In the lab, Mg2Sn (Fm-3m) shows an electronic permittivity of 16.4 (near-infrared refractive index). Within hybrid DFT (HSE06), antifluorite Mg2Sn [Fm-3m] is found to have an electronic part of the relative permittivity (ε_el) of 15.7.
In the lab, MnCo2Ge (Fm-3m) shows a formation enthalpy of -127 kJ/mol (give or take 0.031, at 298 K, by direct synthesis calorimetry). Heusler MnCo₂Ge was studied in optB86b-vdW, where its formation energy from the elements equals -0.25 eV atom⁻¹.
Within DFT (PBE), rubidium hexaiodotellurate(IV) [Fm3̄m] is found to have an a-axis length of 11.923 angstrom.
Measurements on Li2B4O7 (I41cd) find a refractive index of 1.6088 (at 633 nm, in the basal plane) and a size of the birefringence of 0.055 (at 1014 nm). LB4 [I4₁cd] was studied in BLYP (remark: of the electrons alone, at long wavelengths), where its refr. index equals 1.57 and its birefringence magnitude equals 0.0535.
Measurements on Cu2CdSnSe4 (I-42m) find a band gap of 0.89 eV. Within hybrid DFT (HSE06), stannite copper cadmium tin selenide is found to have a computed smallest valence-to-conduction band separation at the same k-point of 0.69 eV.
Experiment gives Pt2La (Fd-3m) a = 7.755 Å (diffraction). Within PBE0, cubic Laves phase Pt₂La is found to have an a-axis length of 7.806 angstrom.
When Ni3Fe (Pm-3m) is measured, a = 3.545 Å (AuCu3 I type (L1_2)). L12 Ni₃Fe [Pm3̄m] was studied in DFT (r2SCAN), where its a-axis length equals 3.514 angstrom.
In the lab, Ni2Si (Pnma) shows a formation enthalpy of -33.6 kcal/mol (298 K). Within HSEsol, δ-dinickel silicide is found to have a formation energy from the elements of -0.65 eV atom⁻¹.
In the lab, PtTe (R-3m) shows a volume of 22.65 Å³/atom (diffraction). Within rev-vdW-DF2, PtTe [R-3m] is found to have a mean atomic volume of 23.2 Å³/atom.
MnSiO3 [P21/c] was studied in SCAN, where its computed smallest valence-to-conduction band separation at the same k-point equals 2.57 eV.
Experimentally, GaDy4SbS9 (Aea2) has a = 13.476, b = 13.81, c = 14.011 Å (293 K, diffraction, on the paper's own axes). GaDy₄SbS₉ [Aea2] was studied in r²SCANh, where its a-axis length equals 13.472 angstrom, its lattice parameter b equals 13.830 angstrom and its c equals 14.085 angstrom.
In the lab, MnRu2Ge (Fm-3m) shows an ordered moment of 3.8 μB (for Mn, neutron diffraction). Within r²SCAN+rVV10, MnRu₂Ge [Fm3̄m] is found to have a Mn spin moment of 3.35 μB.